With PBE+U, we obtain for MnSnF4 [I41md] a volume of 16.6 A^3/atom. With r2SCAN meta-GGA, we obtain for LiFe3N [Pm-3m] a volume of 11.2 A^3/atom. Calculations on Ba3PbS4 [Pmmm] with r2SCAN+rVV10 yield a volume of 31.0 A^3/atom. With r2SCAN+rVV10, we obtain for PtSnTe [Pca21] a volume of 23.1 A^3/atom. In the lab, CuCr2O4 (I41/amd) shows a volume of 10.13 Å³/atom (295 K, diffraction). Calculations on CuCr2O4 [I4_1/amd] with r2SCAN+rVV10 yield a volume of 9.9 A^3/atom. Calculations on Ca4SnO6 [R-3c] with r2SCAN+U yield a volume of 13.4 A^3/atom. With r2SCAN+rVV10, we obtain for CrSiSe3 [R-3] a volume of 22.0 A^3/atom. Calculations on V5Si3B [P6_3/mcm] with GGA-PBE yield a volume of 12.1 A^3/atom.